Simulation summary

| Compound | Symmetry | Case | Method | Result | expt. |
|---|---|---|---|---|---|
| Hf3ZrO8 | P1, triclinic | - | PBE | volume 11.3 Å³ per atom | - |
| Sc6Se2Te7 | C2/m | - | r2SCAN+D3(BJ) | formation energy -1.51 eV per atom | - |
| Li3Ni3AgO8 | R-3m | at 15 GPa | RPBE | net magnetic moment 0.19 μB per atom | - |
| ZrMnSi2 | Pmn21 | - | PBEsol | volume 14.3 Å³ per atom | ZrMnSi2 (Immm): volume = 14.72 Å³/atom (diffraction) |